Q: What does PBEsol give for tetragonal Ta$_{2}$Mo$_{3}$ [I4/mmm]?
A: The density of states within about 0.2 eV of the Fermi energy is 0.534 states/eV per atom, the G$_{H}$ is 107.4 GPa, the aggregate Young's modulus Y (VRH) is 282.5 GPa, the elastic constant C$_{11}$ is 452.0 GPa, the elastic constant C$_{12}$ is 153.5 GPa and the elastic constant C$_{13}$ is 159.5 GPa.

Task: estimate the LDA+SOC result for rhombohedral Mo$_{2}$SnN [R3m].
Answer: density of states within about 0.2 eV of the Fermi energy 0.687 states/eV per atom and avg. Fermi velocity v$_{F}$ 3.256 10⁵ m/s

Q: What does r2SCAN+SOC give for NbIr7 [Fm-3m] (on the lattice of ZrIr7)?
A: The density of states within about 0.2 eV of the Fermi energy is 0.785 states/eV per atom.

Task: estimate the vdW-DF-cx result for monoclinic In$_{5}$PBi$_{2}$Sb$_{2}$ [C2/m].
Answer: density of states within about 0.2 eV of the Fermi energy 0.435 states/eV per atom

Q: What does PBEsol give for Au [Fm-3m] (+1.5% uniaxial strain along [111], other dimensions held)?
A: The density of states within about 0.2 eV of the Fermi energy is 0.287 states/eV per atom, the avg. Fermi velocity v$_{F}$ is 13.30 10⁵ m/s, the direction-averaged Drude plasma frequency is 8.886 eV, the Drude plasma frequency for light polarized in the basal plane is 8.914 eV, the unscreened plasma frequency along c is 8.830 eV and the mean ρ$_{0}$ × λ over crystal directions is 8.426 10⁻¹⁶ Ω m².
Experiment gives unstrained Au (Fm-3m) a plasma energy of 9.03 eV, a plasma energy of 8.6 eV (Drude model) and a plasma energy of 8.7 eV.

Task: estimate the PBEsol result for MnPt2 [Immm] (remark: not the ground state).
Answer: density of states within about 0.2 eV of the Fermi energy 1.142 states/eV per atom, avg. Fermi velocity v$_{F}$ 3.477 10⁵ m/s, near-E$_{F}$ spin polarization 49.30 %, G$_{H}$ 74.92 GPa, aggregate Young's modulus Y (VRH) 201.0 GPa and maximum local spin moment 3.327 Bohr magnetons

Task: estimate the SCAN result for Al [Fm-3m] (+1.12% shear strain between [001] and [110]).
Answer: density of states within about 0.2 eV of the Fermi energy 0.371 states/eV per atom, avg. Fermi velocity v$_{F}$ 15.22 10⁵ m/s, direction-averaged Drude plasma frequency 12.47 eV, mean ρ$_{0}$ × λ over crystal directions 5.171 10⁻¹⁶ Ω m², strain energy 0.184 meV/atom and shear stress τ 0.280 GPa
Experiment gives unstrained Al (Fm-3m) a plasma energy of 15 eV and a product of resistivity and mean free path of 7.6 10⁻¹⁶ Ω m² (single crystal, by Fuchs' model, residual resistivity against thickness).

Task: estimate the PBEsol result for monoclinic Pb$_{5}$C$_{2}$Ge$_{3}$ [Cm].
Answer: density of states within about 0.2 eV of the Fermi energy 0.163 states/eV per atom

Task: estimate the optB88-vdW result for hexagonal TiAu$_{5}$ [P$\bar{6}$2m] (at the lattice parameters of ScAu$_{5}$) (remark: doubtful: the average over energy may be far from the value at the Fermi level itself, and can even change the other way).
Answer: density of states within about 0.2 eV of the Fermi energy 0.777 states/eV per atom

Task: estimate the r²SCAN result for tetragonal Pd$_{3}$Sn [I4/mmm] (at the lattice parameters of Ni$_{3}$Sn).
Answer: density of states within about 0.2 eV of the Fermi energy 0.241 states/eV per atom, avg. Fermi velocity v$_{F}$ 10.55 10⁵ m/s, direction-averaged Drude plasma frequency 7.668 eV, Drude plasma frequency for light polarized in the basal plane 6.697 eV, unscreened plasma frequency along c 9.311 eV and mean ρ$_{0}$ × λ over crystal directions 9.179 10⁻¹⁶ Ω m²

Task: estimate the r2SCAN+rVV10 result for tetragonal ScFeGa$_{5}$ [P4/mmm].
Answer: density of states within about 0.2 eV of the Fermi energy 0.424 states/eV per atom

Task: estimate the HSEsol result for tetragonal NbAu$_{4}$ [I4/m] (-2.4% strain applied along the [001] axis).
Answer: density of states within about 0.2 eV of the Fermi energy 0.665 states/eV per atom, strain energy 3.843 meV/atom and axial stress under uniaxial loading (tensile positive) -2.639 GPa

Q: What does rMS-RPBEl give for tetragonal Ti$_{2}$Rh$_{4}$Ni$_{2}$B [I4/mmm]?
A: The density of states within about 0.2 eV of the Fermi energy is 0.648 states/eV per atom.

Task: estimate the mBEEF result for cubic MnRuAuAl [F$\bar{4}$3m].
Answer: density of states within about 0.2 eV of the Fermi energy 0.449 states/eV per atom, avg. Fermi velocity v$_{F}$ 4.568 10⁵ m/s, near-E$_{F}$ spin polarization 2.28 % and maximum local spin moment 3.953 Bohr magnetons

Task: estimate the HISS result for trigonal Ti$_{4}$V$_{2}$C$_{3}$ [P31m].
Answer: density of states within about 0.2 eV of the Fermi energy 0.735 states/eV per atom

Q: What does rSCAN give for MgAgZn2 [I4/mmm]?
A: The density of states within about 0.2 eV of the Fermi energy is 0.244 states/eV per atom and the avg. Fermi velocity v$_{F}$ is 10.82 10⁵ m/s.

Q: What does LDA give for cubic Ti$_{2}$RhZn [Fm$\bar{3}$m]?
A: The density of states within about 0.2 eV of the Fermi energy is 1.118 states/eV per atom and the avg. Fermi velocity v$_{F}$ is 2.382 10⁵ m/s.

Q: What does PBEsol give for orthorhombic Ti$_{2}$RuSi$_{2}$ [Immm] ((001) biaxial strain, ε$_{∥}$ = +1.6%, ε$_{⊥}$ = 0)?
A: The density of states within about 0.2 eV of the Fermi energy is 0.708 states/eV per atom, the strain energy is 11.36 meV/atom and the average in-plane stress (tensile positive) is 7.490 GPa.

Task: estimate the PBEsol result for Ge5Sn3 [R3m].
Answer: density of states within about 0.2 eV of the Fermi energy 0.081 states/eV per atom

Task: estimate the v2-sregTM result for rhombohedral In$_{4}$GaAsSb$_{4}$ [R3m] (at 1.5 GPa).
Answer: density of states within about 0.2 eV of the Fermi energy 0.036 states/eV per atom

Q: What does r²SCAN give for BaRhIrSn2 [I-4m2]?
A: The density of states within about 0.2 eV of the Fermi energy is 0.368 states/eV per atom, the direction-averaged Drude plasma frequency is 3.383 eV, the Drude plasma frequency for light polarized in the basal plane is 2.890 eV, the unscreened plasma frequency along c is 4.199 eV, the mean ρ$_{0}$ × λ over crystal directions is 27.49 10⁻¹⁶ Ω m² and the resistivity–mean free path product in the basal plane is 31.72 10⁻¹⁶ Ω m².

Task: estimate the rSCAN result for tetragonal TiAgAl$_{6}$ [P4/mmm].
Answer: density of states within about 0.2 eV of the Fermi energy 0.548 states/eV per atom

Q: What does r²SCAN give for ScHfAu4 [P4/mmm]?
A: The density of states within about 0.2 eV of the Fermi energy is 0.237 states/eV per atom, the direction-averaged Drude plasma frequency is 3.592 eV, the Drude plasma frequency for light polarized in the basal plane is 4.273 eV, the unscreened plasma frequency along c is 1.484 eV, the mean ρ$_{0}$ × λ over crystal directions is 25.39 10⁻¹⁶ Ω m² and the resistivity–mean free path product in the basal plane is 17.98 10⁻¹⁶ Ω m².

Task: estimate the r²SCAN result for orthorhombic CrCu$_{5}$ [Cmmm] (at the lattice parameters of CrRh$_{5}$).
Answer: density of states within about 0.2 eV of the Fermi energy 0.383 states/eV per atom, near-E$_{F}$ spin polarization -7.95 % and maximum local spin moment 3.756 Bohr magnetons

Q: What does rVV10 give for hexagonal W$_{4}$TiC$_{5}$ [P$\bar{6}$m2]?
A: The density of states within about 0.2 eV of the Fermi energy is 0.319 states/eV per atom, the near-E$_{F}$ spin polarization is 25.33 % and the maximum local spin moment is 0.402 Bohr magnetons.

Q: What does HSE06 give for kotulskite (palladium monotelluride) [P6$_{3}$/mmc] (ε$_{biax}$ = +1.2% in the (10$\bar{1}$0) plane)?
A: The density of states within about 0.2 eV of the Fermi energy is 0.389 states/eV per atom, the avg. Fermi velocity v$_{F}$ is 6.737 10⁵ m/s, the strain energy is 1.383 meV/atom and the average in-plane stress (tensile positive) is 0.937 GPa.

Task: estimate the rMS-RPBEl result for CaLuZn [I4mm].
Answer: density of states within about 0.2 eV of the Fermi energy 0.802 states/eV per atom and avg. Fermi velocity v$_{F}$ 3.421 10⁵ m/s

Task: estimate the PBEsol result for RuLiZn2 [P4/mmm].
Answer: density of states within about 0.2 eV of the Fermi energy 0.422 states/eV per atom, G$_{H}$ 57.08 GPa, aggregate Young's modulus Y (VRH) 149.3 GPa, elastic constant C$_{11}$ 241.1 GPa, elastic constant C$_{12}$ 16.73 GPa and elastic constant C$_{13}$ 120.9 GPa

Task: estimate the HSE06 result for Nb2WB6 [R-3m].
Answer: density of states within about 0.2 eV of the Fermi energy 0.342 states/eV per atom, G$_{H}$ 190.6 GPa, aggregate Young's modulus Y (VRH) 475.3 GPa, elastic constant C$_{11}$ 632.3 GPa, elastic constant C$_{12}$ 139.5 GPa and elastic constant C$_{13}$ 232.4 GPa

Task: estimate the r2SCAN-L result for 4H-silver (ε$_{biax}$ = +2% in the (0001) plane).
Answer: density of states within about 0.2 eV of the Fermi energy 0.278 states/eV per atom, avg. Fermi velocity v$_{F}$ 13.68 10⁵ m/s and average in-plane stress (tensile positive) 2.938 GPa

Q: What does HSE06 give for RuRhPtAl3 [Amm2] (+3% biaxial strain in the (001) plane, other dimensions held)?
A: The density of states within about 0.2 eV of the Fermi energy is 0.165 states/eV per atom, the strain energy is 35.25 meV/atom and the average in-plane stress (tensile positive) is 13.03 GPa.

Q: What does r2SCAN+rVV10 give for trigonal Zr$_{2}$VSe$_{3}$Te$_{3}$ [P3m1]?
A: The density of states within about 0.2 eV of the Fermi energy is 0.349 states/eV per atom, the near-E$_{F}$ spin polarization is 53.58 % and the maximum local spin moment is 1.646 Bohr magnetons.